Calculated properties

r²SCAN gives trigonal SrAlGeH in P3m1, no. 156 (remark: without LO-TO splitting) an ω_max(Γ) of 1303 cm-1. Measurements on it find a highest zone-centre phonon of 1250 cm⁻¹ (powder, infrared and inelastic neutron scattering).
r²SCAN gives monoclinic Cs2KFe(CN)6 in P21/c, no. 14 (remark: without LO-TO splitting) an ω_max(Γ) of 2181 cm-1.
r2SCAN+U predicts that Sr5FeTi4O15 in C2/m (remark: has imaginary modes; without LO-TO splitting) has an ω_max(Γ) of 823 cm-1.
r2SCAN+rVV10 gives triclinic InPSeS3 in P1, no. 1 (remark: without LO-TO splitting) an ω_max(Γ) of 545 cm-1.